{"compound": "YLuAt6", "space_group": "Amm2", "method": "r2SCAN+D3(BJ)", "volume [Å³ per atom]": 42}
{"compound": "TaNbSn", "space_group": "I4mm", "method": "SOGGA", "volume [Å³ per atom]": 19}
{"compound": "LiAsF6", "space_group": "Fm-3m", "method": "PET-MAD-S 1.6 (machine-learned potential)", "volume [Å³ per atom]": 13}
{"compound": "NbTa4Mo intermetallic", "space_group": "P3m1", "method": "GGA-PBEsol", "volume [Å³ per atom]": 17}
{"compound": "ordered In0.375Ga0.625P0.25As0.75", "space_group": "R3m", "method": "GGA-PBEsol", "volume [Å³ per atom]": 24}
{"compound": "PdAuNiSn2", "space_group": "P3m1", "system": "+0.5% biaxial strain in the (10-10) plane", "method": "MACE-MPA-0 (machine-learned potential)", "volume [Å³ per atom]": 19}
{"compound": "cobalt bismuth selenide (CoBiSe)", "space_group": "Pmn21", "method": "r2SCAN+rVV10", "volume [Å³ per atom]": 20}
{"compound": "BaPtTe", "space_group": "I41md", "method": "r2SCAN+SOC", "volume [Å³ per atom]": 29}
{"compound": "KLi2S4Sb", "space_group": "I-42m", "method": "MACE-MPA-0 (machine-learned potential)", "volume [Å³ per atom]": 25}
{"compound": "L12 Pd3Ti", "method": "AM05", "volume [Å³ per atom]": 14, "measured": "volume = 13.94 Å³/atom (diffraction)"}
{"compound": "MgIn2SnO6", "space_group": "R3", "system": "+1% uniaxial strain along [1-100]", "method": "PET-OMAD-S+D3(BJ) (machine-learned potential)", "volume [Å³ per atom]": 12}
{"compound": "zinc-blende BP", "space_group": "F-43m", "system": "-2% biaxial strain in the (110) plane", "method": "GGA-PBEsol", "volume [Å³ per atom]": 11, "measured": "unstrained BP (F-43m): volume = 11.77 Å³/atom (diffraction)"}
{"compound": "titanium zirconium carbide (Ti4ZrC4)", "space_group": "I4/m", "method": "GFN1-xTB (tight binding)", "volume [Å³ per atom]": 11}
{"compound": "ordered Hf2.5Zr0.5GaN", "space_group": "Amm2", "method": "HSE", "volume [Å³ per atom]": 17}
{"compound": "BaMg2SeS2", "space_group": "Immm", "method": "r²SCAN", "volume [Å³ per atom]": 24}
{"compound": "zinc-blende AsB", "method": "r²SCAN", "volume [Å³ per atom]": 14, "measured": "volume = 13.63 Å³/atom (diffraction)"}